DFT results

Formula, Space group, System, Method, Remark, Result, measured
hexagonal VB2, -, uniaxial strain ∥ [0001]: +1.5%, MACE-MPA-0 (machine-learned potential), -, "energy relative to the unstrained cell 2.407 meV/atom; uniaxial stress, positive in tension 6.478 GPa", -
Cs2SN2, R-3m, -, AM05, -, hole mass (harmonic mean over directions) 1.879 m_e; shear modulus (Hill average) 9.64 GPa; Young's modulus (Hill average) 24.32 GPa; elastic constant C11 29.18 GPa; elastic constant C12 11.77 GPa, -
Sc3In2GaN6, P3m1, +2.25% shear strain between [1-100] and [0001], vdW-DF-C09, -, calculated smallest direct gap 1.309 eV, -
IrCu2Al, F-43m, -, GGA-PBEsol, -, density of states within about 0.2 eV of the Fermi level 0.347 states/eV per atom; mean Fermi velocity 7.264 10⁵ m/s; elastic constant C11 191.8 GPa; elastic constant C12 202.4 GPa; elastic constant C44 116.1 GPa, -
Ra2Cu4AsP3, Amm2, -, r2SCAN+rVV10, -, density of states within about 0.2 eV of the Fermi level 0.521 states/eV per atom, -
LiInP, P-3m1, -, HSE12, -, calculated smallest direct gap 1.523 eV, -
MoN, Pnma, -, r2SCAN+SOC, -, volume 10.1 Å³/atom, MoN (P63mc): volume 10.01 Å³/atom (diffraction)
HfSn3Zr4P2, Fmmm, -, LDA, doubtful: it includes the strain energy of another functional's geometry, formation energy 0.18 eV/atom, -
HfPdNi2Ge2, P4mm, (001)-plane biaxial strain: +1%, r²SCAN, -, "energy relative to the unstrained cell 1.189 meV/atom; mean in-plane stress, positive in tension 1.234 GPa", -
corundum-type In2S3, -, (10-10)-plane biaxial strain: +1%, HSE06, -, lowest optical phonon at the zone centre (negative if imaginary) 62.52 cm⁻¹, -
zincite (ZnO), -, -, LDA, -, volume 11.5 Å³/atom, "volume 11.90 Å³/atom (298 K, diffraction)"
In2MnCdF6, Fm-3m, -, HSE06, not the ground state; without LO-TO splitting, highest zone-center phonon frequency 470 cm-1, -
CaAlGa3O7, P1, -, CHGNet 0.3.0 (machine-learned potential), -, lowest optical phonon at the zone centre (negative if imaginary) 76.98 cm⁻¹, -
Li2PbGeTeS2Se, Cm, -, r²SCAN, -, mean electron effective mass 0.37 m_e, -
KHS, P21/m, (001)-plane biaxial strain: -1.2%, GGA-PBEsol, -, volume 21.9 Å³/atom, -
VWN2, P-62m, -, HSE06, -, density of states within about 0.4 eV of the Fermi level 0.387 states/eV per atom, -
BaSrCdBr6, Imm2, -, GGA-PBEsol, -, calculated band gap 1.93 eV, -
half-Heusler TiCoSb, -, -, GGA-PBEsol, -, lowest optical phonon at the zone centre (negative if imaginary) 238.3 cm⁻¹; mean lattice thermal conductivity at 300 K 24.54 W/(m K); mean lattice thermal conductivity at 300 K with a single isotope of each element 25.10 W/(m K), "thermal conductivity 25 W/(m K) (half-Heusler, 323 K, undoped)"
AlB2N3, Cmc21, (001)-plane biaxial strain: +2%, vdW-DF-C09, -, calculated band gap 4.22 eV, -
Cu2Al2SeS3, C2, uniaxial strain ∥ [010]: +1%, GGA-PBEsol, -, "energy relative to the unstrained cell 0.357 meV/atom; uniaxial stress, positive in tension 0.615 GPa", -
Nb2W2MoC5, P3m1, -, PET-OMat-S (machine-learned potential), without LO-TO splitting, highest zone-center phonon frequency 717 cm-1, -
Cs4TeSeS4, Cm, -, GGA-PBEsol, -, formation energy -0.88 eV/atom, -
Ge3S2Se4, P-3m1, -, LDA, doubtful: it includes the strain energy of another functional's geometry, formation energy -0.19 eV/atom, -
MgCd3TeS2Se, Pm, -, MS1, -, hole mass (harmonic mean over directions) 0.451 m_e; energy of mixing from MgCd3S3Se and MgCd3Te3Se in the Pm structure 24.69 meV/atom, -